DFT results

Compound; Space group; Functional; Average volume per atom [Å³/atom]; experiment
Sr5Ti5O13; P-1; r²SCAN+U; 13.2; -
Cl2I2Ta; Immm, orthorhombic; r²SCAN+rVV10; 30.1; -
BaGe4O9; P321, trigonal; r2SCAN meta-GGA; 13.3; BaGe4O9 (P3): volume 13.17 Å³/atom (diffraction)
Ge5SeTe4; C2/m, monoclinic; r²SCAN+rVV10; 25.2; -
Gd3La13O24; C2, monoclinic; r2SCAN meta-GGA; 17.9; -
ZnO; P63mc; r2SCAN meta-GGA; 11.8; -
Br7STa3; Cm, monoclinic; r²SCAN+rVV10; 25.0; -
Br5InSn2; I4/mcm, tetragonal; r²SCAN+rVV10; 30.4; -